DFT results

| formula | symmetry | case | theory | remark | result | experiment |
|---|---|---|---|---|---|---|
| Cu3FeSb2 | P4mm | - | GGA-PBE | - | magnetization M 0.46 Bohr magnetons per atom | - |
| Be3ZnS3Se | R3m | - | GGA-PBEsol | - | orientationally averaged effective hole mass (harmonic average) 0.428 m_e; G_VRH 50.36 GPa; polycrystalline Young's modulus (Hill) 126.2 GPa; elastic tensor component C11 155.4 GPa; elastic tensor component C12 48.66 GPa | - |
| tetragonal ordered Cd0.2Zn0.8S | I-4m2, #119 | +2% biaxial strain parallel to (110) | PET-MAD-S 1.6 (machine-learned potential) | - | elastic strain energy 4.320 meV per atom; average in-plane stress (tensile positive) 1.570 GPa | - |
| LiGaF4 | R-3m | on the lattice of LiInF4 | GGA-PBE | - | mean nearest-neighbor separation 2.081 Å; Ga-site bond length averaged over the 8 nearest neighbours 2.167 Å | - |
| SnSiO4 | C2 | at 4.5 GPa | GLLB-SC | - | average electron effective mass 0.65 m_e | - |
| ReSSe | P63mc | at 4 GPa | rev-vdW-DF2 | - | cell length a 3.111 Å; unit-cell edge length c 12.40 Å; density ρ 9.493 g/cm3; mean nearest-neighbor separation 2.434 Å; shortest center-to-vertex distance in the S coordination polyhedron 2.366 Å; longest S–neighbour distance in the first coordination sphere 2.366 Å | - |
| Co2PAs | Pmc21 | -3.6% biaxial strain in the (001) plane | GGA-PBE | - | D(E) averaged from about 0.2 eV below to about 0.2 eV above EF 0.454 states/eV per atom | - |
| rhombohedral ZnSiN2 | R-3m, #166 | - | DFT-LDA | - | V/N 8.4 Å3/atom | - |
| rhombohedral InBN2 | R3m, #160 | - | r²SCAN | - | orientationally averaged effective hole mass (harmonic average) 0.366 m_e | - |
| chalcopyrite AlCuSe2 | - | -1.5% biaxial strain parallel to (001) | GGA-PBE | - | V/N 22.0 Å3/atom | unstrained AlCuSe2 (I-42d): volume 21.54 Å³/atom (diffraction) |
| trigonal Ge2InGaTe5 | P3m1, #156 | (0001)-plane biaxial strain: +2.25%, cell clamped out of plane | DFT-LDA | - | theoretical bandgap energy 0.00 eV | - |
| orthorhombic VTa3Se10 | Amm2, #38 | - | GGA-PBEsol | - | formation energy -0.27 eV per atom | - |
| monoclinic MoVH | Cm, #8 | - | PET-OMat-S (machine-learned potential) | - | formation energy -0.10 eV per atom | - |
| monoclinic Al3Ga2ScN6 | Cm, #8 | - | HSEsol | - | theoretical bandgap energy 4.42 eV | - |
| trigonal Cd2MgSeTe2 | P3m1, #156 | - | revPBE+D3 | - | theoretical bandgap energy 0.73 eV | - |
| orthorhombic Al2NiPt | Pmn21, #31 | -1% biaxial strain parallel to (100) | GGA-PBE | - | theoretical bandgap energy 0.00 eV | - |
| In2Ga6Te3Se5 | P3m1 | at 1 GPa | DFT-LDA | - | theoretical minimum direct band gap 0.256 eV | - |
| monoclinic Ni3PtGe2Si2 | Pm, #6 | - | GGA-PBE | - | V/N 13.8 Å3/atom | - |
| CdO | - | sheet, cell parameters taken from SnO | GGA-PBEsol | - | ionisation energy 5.40 eV | - |
| tetragonal GaZn4Ni5 | P4/m, #83 | - | DFT-LDA | - | D(E) averaged from about 0.2 eV below to about 0.2 eV above EF 0.528 states/eV per atom | - |
| In6AlSb7 | Cm | - | GGA-PBE | - | formation energy -0.13 eV per atom | - |
| trigonal AlYN2 | P3m1, #156 | - | PW91 | - | average electron effective mass 0.26 m_e | - |
| BaMn2SnO6 | P4/mmm | at 1.5 GPa | DFT-LDA | - | theoretical bandgap energy 0.00 eV | - |
| Y5Si3B | P63/mcm | - | GGA-PBE | doubtful: the average over energy may be far from the value at the Fermi level itself, and can even change the other way | D(E) averaged from about 0.4 eV below to about 0.4 eV above EF 0.704 states/eV per atom | - |
| monoclinic ordered PbGeS0.5Se3.5 | Cm, #8 | cell parameters taken from Sn2Ge2SSe7 | r²SCAN+rVV10 | - | D(E) averaged from about 0.4 eV below to about 0.4 eV above EF 0.368 states/eV per atom | - |
| orthorhombic ZnCd2F6 | Immm, #71 | - | rev-vdW-DF2 | doubtful | orientationally averaged effective hole mass (harmonic average) 3.309 m_e | - |
| MoSSe | - | sheet, -1.5% in-plane uniaxial strain perpendicular to the shortest lattice vector | HSE06@PBE | - | theoretical minimum direct band gap 2.420 eV | - |
| tetragonal Ti2ScKO6 | P4/mmm, #123 | - | GGA-PBEsol | - | V/N 11.2 Å3/atom | - |
| trigonal ordered Ge0.875Si0.125 | P3m1, #156 | +0.5% biaxial strain parallel to (0001) | GGA-PBE | - | V/N 23.7 Å3/atom | - |
| AlBNAs | P-6m2 | - | PBE+D3(BJ) | - | cell length a 3.257 Å; unit-cell edge length c 6.611 Å; density ρ 3.465 g/cm3; mean nearest-neighbor separation 1.880 Å | - |
| defect chalcopyrite HgGa2Se4 | I-4 | -0.75% uniaxial strain along [001] | DFT-LDA | - | orientationally averaged effective hole mass (harmonic average) 0.200 m_e | - |
| rhombohedral B2NP | R3m, #160 | -1% biaxial strain parallel to (0001) | GGA-PBE | - | elastic strain energy 2.994 meV per atom; average in-plane stress (tensile positive) -5.293 GPa | - |